| Formula | Symmetry | measured | Theory | Remark | Formation energy [eV per atom] |
|---|---|---|---|---|---|
| ordered PbCdS0.5Se1.5 | Pm | - | r2SCAN | - | -0.67 |
| Li2SiSe3 | Cc | - | PET-OMat-S (machine-learned potential) | - | -0.88 |
| ordered Mg0.25Zn0.75SiAs2 | P1 | - | r2SCAN | - | -0.30 |
| zirconium trialuminide | P4/mmm | Al3Zr (D023 tetragonal (tI16), I4/mmm): formation enthalpy -206.4 kJ/mol, or -0.5348 eV/atom (298 K, solution calorimetry in liquid Al) | r2SCAN-L | - | -0.15 |
| BaNi | P63/mmc | - | r2SCAN | - | 0.07 |
| Cd2Hg2Zn3Te7 | R3m | - | SOGGA | - | -0.26 |
| Ba2BiNbO6 | C2/m | - | HSE06 | doubtful: it includes the strain energy of another functional's geometry | -2.56 |
| CaZnIn | C2/m | - | N12 | - | -0.30 |
| Pb3HgSe2Te2 | R-3m | - | PBEsol | - | -0.32 |
| MoNbAl6 | Cmmm | - | LDA | - | -0.36 |
| Cd3In3P3SeS2 | Cm | - | MACE-MPA-0 (machine-learned potential) | - | -0.42 |
| CdHgZnSe3 | Cm | - | LDA | doubtful: it includes the strain energy of another functional's geometry | -0.44 |
| KGaGeSe2S2 | C2 | - | PET-OMAD-S+D3(BJ) (machine-learned potential) | - | -0.71 |
| BaP3 | P21/c | - | PET-MAD-S 1.6 (machine-learned potential) | - | -0.82 |
| La6Sc2SO | Fm-3m | - | MACE-MPA-0 (machine-learned potential) | - | -0.91 |
| YScPdAg | Amm2 | - | HSE06 | doubtful: it includes the strain energy of another functional's geometry | -0.62 |
| ordered SnS1.5Te0.25Se0.25 | P3m1 | - | r2SCAN+D3(BJ) | - | -0.50 |
| famatinite-type In0.75Ga0.25As | - | - | HSE06 | doubtful: it includes the strain energy of another functional's geometry | -0.39 |
| MgCaTe2 | P4/mmm | - | r2SCAN+SOC | - | -1.40 |
| Pd2B | P63/mmc | - | AM05 | - | -0.18 |
| PtAg4Sn | C2/m | - | PBEsol | - | -0.07 |
| CuAl2S3Br | Cm | - | r2SCAN | - | -1.11 |
| SnZnS2 | P63mc | - | optB88-vdW | - | -0.72 |
| TaNiSi | P-6m2 | - | LDA | - | -0.59 |